Simulation summary

crystal & space group & case & lab value & functional & volume [Å³ per atom] \\
\hline
CaO$_2$ & Immm, No. 71 & at p = 10 GPa & - & PBEsol & 11.6 \\
Sc$_2$Te$_3$ & R$\bar{3}$c, No. 167 & - & Sc2Te3 (Fddd): volume 29.41 Å³/atom (298 K, diffraction) & optB86b-vdW & 29.9 \\
Mg$_3$ZnTe$_4$ & Pmm2, No. 25 & - & - & r²SCAN & 32.5 \\
Li$_2$SnF$_6$ & P$\bar{3}$1m, No. 162 & - & - & optB86b-vdW & 10.9 \\